Simulation summary

compound & symmetry & theory & remark & result & observed \\
\hline
double perovskite barium magnesium tungstate & Fm$\bar{3}$m & r²SCAN+rVV10 & - & computed smallest direct band-gap energy E$_g$,dir 3.37 eV & - \\
cubic spinel cadmium indate & - & r²SCAN+D3 & - & ΔH$_f$ -1.73 eV/atom & - \\
CsSCN & Pnma & r²SCAN+D4 & - & isotropic shear modulus 5.39 GPa; Young's modulus (isotropic average) 14.4 GPa; isotropic transverse contraction ratio 0.333; C$_{11}$ 19.6 GPa; C$_{12}$ 7.4 GPa; C$_{13}$ 15.2 GPa & - \\
MnP-type IrSi & Pnma & HSE06 & - & lattice parameter a 5.565 Å; unit cell dimension b 3.143 Å; lattice parameter c 6.345 Å & a = 5.558, b = 3.211, c = 6.273 Å (diffraction, on the paper's own axes) \\
CrB-type scandium monosilicide & - & r²SCANh & - & lattice parameter a 3.990 Å; unit cell dimension b 9.881 Å; lattice parameter c 3.655 Å & a = 3.988, b = 9.882, c = 3.659 Å (powder, experimental cell quoted from ICSD 42946, on the paper's own axes) \\
rock-salt sodium iodide & - & RPBE & - & bulk elastic modulus 12 GPa & bulk modulus 15 GPa (cubic, polycrystal, 293 K) \\
olivine cadmium orthogermanate & - & optB88-vdW & - & ΔH$_f$ -1.53 eV/atom & - \\
Cu3N & Pm-3m & r²SCANh & - & highest zone-centre mode frequency (LO/TO splitting included) 687 cm⁻¹; ν$_{LO}$(Γ) 687 cm⁻¹ & - \\
ilmenite iron(II) titanate & - & BEEF-vdW & - & lattice parameter a 5.101 Å; lattice parameter c 14.274 Å & a = 5.09, c = 14.07 Å (ilmenite) \\
thallium(I) sulfide (Tl$_2$S) & R3 & HSE06 & it relaxed far from the starting structure & computed smallest direct band-gap energy E$_g$,dir 1.55 eV & band gap 1.12 eV (anti-CdI2-type superstructure, optical absorption) \\
cubic Laves phase LaAl2 & Fd-3m & r2SCAN & - & mean atomic volume 22.4 Å3/atom & - \\
copper (Cu) & - & r2SCAN & - & lattice parameter a 3.573 Å & a = 3.62 Å (293 K) \\
barium manganese fluoride (BaMnF$_4$) & Cmc2$_1$ & rev-vdW-DF2, Reuss's bound, as under hydrostatic pressure & - & bulk elastic modulus 50 GPa & - \\
monoclinic sodium nickel oxide & - & rVV10 & - & C$_{33}$ 189 GPa; C$_{44}$ 64.5 GPa; C$_{66}$ 76.7 GPa & - \\
TiOCl & Pmmn & PBE0, Reuss's bound, as under hydrostatic pressure & - & bulk elastic modulus 3 GPa & bulk modulus 31 GPa (orthorhombic layered oxyhalide, ambient-pressure phase, 300 K, synchrotron x-ray powder diffraction) \\
alpha-tungsten monoboride & - & HSE06 & - & mean atomic volume 10.3 Å3/atom & volume 10.27 Å³/atom (diffraction) \\
B3 beryllium telluride & - & vdW-DF-cx & - & mean atomic volume 22.4 Å3/atom & - \\
zinc cobaltite (ZnCo$_2$O$_4$) & Fd$\bar{3}$m & PBE & - & ΔH$_f$ -1.20 eV/atom & - \\
Fe$_2$GaMn & Fm$\bar{3}$m & PBE+D3 & - & mean atomic volume 11.2 Å3/atom & - \\
DyAs & Fm-3m & HSE06+D3 & - & lattice parameter a 5.702 Å & a = 5.78 Å (NaCl type) \\
chalcocyanite (copper sulfate) & - & MS2 & - & ΔH$_f$ -1.11 eV/atom & formation enthalpy -184.36 kcal/mol, or -1.3324 eV/atom (chalcocyanite) \\
Ca$_3$Cr$_2$O$_{12}$Si$_3$ & Ia$\bar{3}$d & PBEsol & - & C$_{33}$ 294 GPa; C$_{44}$ 79.4 GPa; C$_{66}$ 79.4 GPa & C44 84 GPa (uvarovite, garnet, single crystal, 298 K) \\
mohite (dicopper tin trisulfide) & - & PBEsol & - & lattice parameter a 6.592 Å; unit cell dimension b 11.413 Å; lattice parameter c 6.615 Å; β 109.68 deg & a = 6.653, b = 11.537, c = 6.665 Å (single crystal, single-crystal X-ray diffraction, on the paper's own axes) \\
half-Heusler CoSbZr & F$\bar{4}$3m & OFR2 & - & C$_{33}$ 291 GPa; C$_{44}$ 71.6 GPa; C$_{66}$ 71.6 GPa & - \\
Ge$_3$V$_5$ & I4/mcm & r2SCAN & - & spin moment of vanadium 1.05 μ_B & - \\
C15 LuFe2 & Fd-3m & AM05 & - & mean atomic volume 14.3 Å3/atom & - \\
CdCs$_2$Se$_8$Sn$_3$ & P2$_1$2$_1$2$_1$ & BEEF-vdW & - & mean atomic volume 38.2 Å3/atom & volume 33.44 Å³/atom (293 K, diffraction) \\
high-temperature Ge$_3$Ru$_2$ & - & LAK & - & mean atomic volume 15.8 Å3/atom & volume 14.76 Å³/atom (diffraction) \\
Ag5IO6 & R-3c & r2SCAN & - & ΔH$_f$ -0.29 eV/atom & - \\
La3Si2 & P4/mbm & r²SCAN+D4 & - & ΔH$_f$ -0.71 eV/atom & - \\
gadolinium oxide (Gd$_2$O$_3$) & Ia$\bar{3}$ & BLYP & - & lattice parameter a 10.966 Å & a = 10.817 Å (bixbyite) \\
CaFeO$_6$Si$_2$ & C2/c & HSE06 & - & mean atomic volume 11.4 Å3/atom & volume 11.27 Å³/atom (297 K, diffraction) \\